Simulation summary

Q: What does DFT (PBEsol) give for Cd₃Ag in Cmmm (remark: without LO-TO splitting)?
A: The ω_max(Γ) is 158 cm-1.

Q: What does HSE06 hybrid DFT give for Rb₂CdF₂Cl₂ in I4/mmm (at 1.5 GPa)?
A: The wavenumber of the lowest-lying optical phonon at the Brillouin zone centre (negative if imaginary) is 54.81 cm-1.

Task: estimate the DFT-LDA result for Cd₂SnPbAs₄ in I-42m.
Answer: V/N 27.7 Å^3/atom

Q: What does r2SCAN meta-GGA give for BSi₂P in I-42d (at 8 GPa)?
A: The wavenumber of the lowest-lying optical phonon at the Brillouin zone centre (negative if imaginary) is 210.2 cm-1.

Q: What does r2SCAN meta-GGA give for Sn₃Cu₂In in P-6m2 (cell parameters taken from Ag₃Cu₂In)?
A: The ρ × λ parallel to the c axis is 10.98 10⁻¹⁶ Ω m².

Q: What does PET-MAD-S 1.6 (machine-learned potential) give for VW₂N₃ in R32?
A: The elastic modulus C44 is 123.4 GPa, the isotropic Poisson ratio (VRH) is 0.303, the polycrystalline longitudinal sound velocity is 6.329 km s⁻¹, the transverse elastic wave velocity in the polycrystal is 3.367 km s⁻¹ and the Debye temperature from elastic constants is 525.8 K.

Q: What does DFT (PBEsol) give for Mo₂PtRh in I4/mmm (remark: without LO-TO splitting)?
A: The ω_max(Γ) is 221 cm-1.

Q: What does DFT (PBEsol) give for Al₆N₂PAs₃ in P3m1?
A: The B0 is 91 GPa.

Q: What does r2SCAN meta-GGA give for CsIrS₂ in R3m?
A: The conduction-band effective mass is 0.50 m0.

Q: What does DFT (PBEsol) give for La2Al3Ge in Pmm2 (remark: doubtful)?
A: The electronic DOS in a window of about ±0.2 eV centered on the Fermi energy is 0.390 states/eV per atom.

Q: What does r2SCAN+D3(BJ)-ATM give for Mg2ScZn6 in P6/mmm (on the lattice of Mg2TiZn6)?
A: The calculated band gap is 0.00 eV.

Task: estimate the optB88-vdW result for C40 TaGe₂ in P6₄22.
Answer: formation energy from the elements -0.07 eV atom⁻¹

Q: What does r2SCAN meta-GGA give for KHClI in Pm (at 4 GPa)?
A: The static dielectric constant κ is 9.9.

Q: What does HSE06 hybrid DFT give for SrIr₂O₆ in P-31m (sheared by +5.4% between the [11-20] and [1-100] axes)?
A: The magnetic moment per atom is 0.00 μB per atom.

Q: What does r2SCAN+rVV10 give for Y₂AlInBr₈ in P-1?
A: The V/N is 34.1 Å^3/atom.

Q: What does PBEsol+DMFT give for ZrRuPdGa in I-4m2?
A: The largest paramagnetic-state d-shell local moment at long times is 0.060 Bohr magnetons, the maximum instantaneous local moment of a d shell is 1.460 Bohr magnetons and the m*/m_band is 1.059.

Task: estimate the BEEF-vdW result for L12 Pt3In in Pm-3m.
Answer: electronic DOS in a window of about ±0.2 eV centered on the Fermi energy 0.819 states/eV per atom and average vF 3.760 10⁵ m/s

Task: estimate the r2SCAN meta-GGA result for Pb₄SiGe₃ in R3m (remark: without LO-TO splitting).
Answer: ω_max(Γ) 377 cm-1

Q: What does PET-OMat-S (machine-learned potential) give for HfTaNbC₃ in P4mm?
A: The wavenumber of the lowest-lying optical phonon at the Brillouin zone centre (negative if imaginary) is 78.18 cm-1.

Q: What does mTASK give for KMg4Sb3 in R-3m (+1% biaxial strain in the (0001) plane)?
A: The calculated minimum direct band gap is 2.219 eV.

Q: What does DFT-LDA give for Co₂Si in Fm-3m (+2% (001) biaxial strain)?
A: The V/N is 11.8 Å^3/atom.
As measured, unstrained Co2Si (Pnma) has a volume of 10.89 Å³/atom (diffraction).

Q: What does DFT (PBEsol) give for CuHg₂BS₄ in I-4 (+0.75% strain applied along the [100] axis)?
A: The strain energy is 0.187 meV per atom and the σ (uniaxial, tension positive) is 0.427 GPa.

Q: What does DFT-LDA give for Cs₂I₅Cl in R-3m?
A: The formation energy from the elements is -1.20 eV atom⁻¹.

Task: estimate the DFT-LDA result for Ca₃Cd₂Al in P4/mmm.
Answer: calculated band gap 0.00 eV

Q: What does r2SCAN meta-GGA give for 4H-SiC in P6₃mc (-0.5% (10-10) biaxial strain) (remark: without LO-TO splitting)?
A: The ω_max(Γ) is 939 cm-1.
When unstrained SiC (3-layer polytype, F-43m) is measured, the highest zone-centre phonon is 795 cm⁻¹ (Raman).

Task: estimate the r2SCAN meta-GGA result for TiZrZn₂ in Fm-3m.
Answer: crystal density 6.660 g/cm3, average distance from each atom to its closest neighbor 2.796 Å, a-axis lattice constant 6.456 Å and mean bond length between the Ti site and its 8 nearest neighbours 2.796 Å

Q: What does BLYP give for Mg2CuAl in Amm2?
A: The electronic DOS in a window of about ±0.2 eV centered on the Fermi energy is 0.326 states/eV per atom and the average vF is 8.909 10⁵ m/s.

Q: What does vdW-DF-C09 give for Ir3Ru in Imm2?
A: The calculated band gap is 0.00 eV.

Q: What does DFT (PBEsol) give for RuSi₂ in I4/mcm (cell parameters taken from CoSi₂) (remark: without LO-TO splitting)?
A: The ω_max(Γ) is 544 cm-1.

Task: estimate the DFT (PBEsol) result for Al₂S₂Te in I4₁md.
Answer: average high-frequency dielectric constant 5.954, polarization-averaged long-wavelength refractive index 2.440 and birefringence Δn (ne − no) -0.060

Q: What does HSE06 hybrid DFT give for AlPt₂Ga in I4/mmm?
A: The electronic DOS in a window of about ±0.2 eV centered on the Fermi energy is 0.293 states/eV per atom and the average vF is 11.54 10⁵ m/s.

Q: What does r2SCAN meta-GGA give for Sr₂Mg₂CdAgSn₄ in C222?
A: The calculated band gap is 0.00 eV.